Simulation summary

compound; symmetry; case; method; cell volume per atom [Å³ per atom]; experimental value
AuGaS₂; R3̄m; -; LDA; 19.5; -
SrB₂C₂; I4/mcm; -; PBEsol; 11.6; -
ScZn₃GaS₆; R3m; -; r²SCAN+D3(BJ); 19.9; -
BaAcO₂Br; I4mm; -; BEEF-vdW; 26.6; -
HfTi₂C₂N; P3m1; -; PET-OMat-S (machine-learned potential); 10.8; -
Ta₃VW₂C₃; P3m1; -; optB86b-vdW; 12.9; -
Ta₂Sn₂S₇Se; P3m1; ε_[112̄0] = +0.75%, uniaxial; rVV10; 22.2; -
TaMo8; I4/mmm; at 1.5 GPa; r2SCAN; 15.8; -
MgCd₂SeSTe; Cm; biaxial ε∥ = +3%, (001) plane; PBEsol; 28.8; -
Mg₃N₂; R3̄c; ε_[0001] = +0.5%, uniaxial; r2SCAN; 11.9; -
6H-CdI2; P3m1; -; r²SCAN+D3(BJ); 36.2; CdI2 (R-3m): volume = 35.47 Å³/atom (diffraction)
Hf₃CN₂; I4/mmm; -; r2SCAN; 11.9; -